DFT results

* β-ferrous molybdate: r²SCAN+U+rVV10 largest atomic moment 3.45 μB, magnetisation 0.00 T, lead of parallel spins over the best other order -1 meV per magnetic atom
* CaSnTeO$_6$ [P312, trigonal]: a hybrid's calculation of manganese's light (HSE06 ΔSCF on r²SCAN+U's structure, scaled to measurement) energy of Mn²⁺'s emission 2.5 eV
* Li2PdP2O7 [Imma]: r²SCAN+rVV10 theoretical band gap 1.26 eV
* Sc$_5$Ge$_4$ [Cmce, orthorhombic]: DFT (r2SCAN) bulk modulus 88 GPa